{"formula": "Zr3Mn3Ge2Si", "case": "(10-10) film, about 11 Å thick (on the ordered crystal's own axes), with Sn for the outermost Ge", "xc": "DFT-HSE06", "electronic DOS in a window of about ±0.2 eV centered on the Fermi energy [states/eV per atom]": 0.392, "spin polarization around the Fermi energy [%]": -13.34, "maximum local spin moment [μ_B]": 3.678}
{"formula": "V3Ti4C3N4", "sg": "R3m, #160", "case": "Sn(Ti) defect (site 1 of 4), 25% Sn-doped", "xc": "DFT-PBEsol", "electronic DOS in a window of about ±0.4 eV centered on the Fermi energy [states/eV per atom]": 0.454}
{"formula": "LiCu2TaSe4", "sg": "P-42m", "xc": "DFT-r2SCAN", "second-order elastic constant C44 [GPa]": 6.04, "νH": 0.256}
{"formula": "Zr5GeSb3", "sg": "P63/mcm", "case": "Bi substituting for Sb, 1 in 12", "xc": "DFT-r2SCAN", "lattice constant a [Å]": 8.683, "c-axis lattice parameter [Å]": 5.871, "average distance from the impurity site to the 13 nearest atoms [Å]": 3.240, "change in average atomic volume [%]": 0.441}
{"formula": "RhNi2Te6", "sg": "P-31m", "case": "(11-20) surface, 6.7 Å film", "xc": "DFT-r2SCAN", "work function φ [eV]": 5.1}
{"formula": "SbVO4(001) slab", "sg": "P21/c, #14", "case": "film thickness 10.3 Å", "xc": "DFT-PBEsol", "remark": "not the ground state", "net spin moment [μB per atom]": 0.2}
{"formula": "Zn5NiTi2", "sg": "I4/mmm, #139", "xc": "MACE-MPA-0 (machine-learned potential)", "GH [GPa]": 44.98, "E_Hill [GPa]": 118.5, "second-order elastic constant C11 [GPa]": 162.2, "second-order elastic constant C12 [GPa]": 57.11, "second-order elastic constant C13 [GPa]": 100.9, "second-order elastic constant C33 [GPa]": 130.8}
{"formula": "Ru7Nb6Ta(110) slab", "sg": "C2/m, #12", "case": "film thickness 8.5 Å", "xc": "DFT-PBEsol", "specific surface energy [J/m²]": 2.9}
{"formula": "Al3InP2Sb2", "sg": "R3m, #160", "case": "Bi(Sb) defect (next to 4 Al), 1 out of 8", "xc": "GW (G0W0 from HSE06)", "theoretical largest eigenvalue gap in the neighborhood of the Fermi level [eV]": 1.300, "theoretical E_LUMO − E_HOMO [eV]": 1.300}
{"formula": "FeGdC2", "sg": "Amm2, #38", "xc": "HISS", "net spin moment [μB per atom]": 2.3}
{"formula": "SiGe", "sg": "P3m1", "case": "As substituting for Ge (site 1 of 3), 1 in 12", "xc": "DFT (LDA)", "ΔE_sub [eV]": 0.5}
{"formula": "ZnHgTe2", "sg": "P1, #1", "case": "Vac(Te)^{×} defect (site 5 of 6), 24-atom supercell, elemental reference states", "xc": "DFT-r2SCAN", "energy of formation [eV]": 1.3}
{"formula": "Ir3La7", "sg": "P63mc, #186", "xc": "DFT-r2SCAN", "lattice constant a [Å]": 10.15, "c-axis lattice parameter [Å]": 6.625, "measured": "a = 10.238, c = 6.469 Å (hexagonal Th7Fe3 type, diffraction)"}
{"formula": "Pd2B", "sg": "Pnnm, #58", "xc": "DFT-r2SCAN", "lattice constant a [Å]": 4.712, "unit-cell parameter b [Å]": 5.135, "c-axis lattice parameter [Å]": 3.146, "measured": "a = 4.692, b = 5.127, c = 3.11 Å (diffraction, on the paper's own axes)"}
{"formula": "Zn2HfSc", "sg": "Fm-3m, #225", "xc": "LDA (VWN)", "theoretical bandgap energy [eV]": 0.0}
{"formula": "In5CoY", "sg": "P4/mmm, #123", "case": "Vac(Co)^{×} defect, 28-atom supercell, elemental reference states", "xc": "DFT (LDA)", "remark": "doubtful: it includes the strain energy of another functional's geometry", "energy of formation [eV]": 0.5}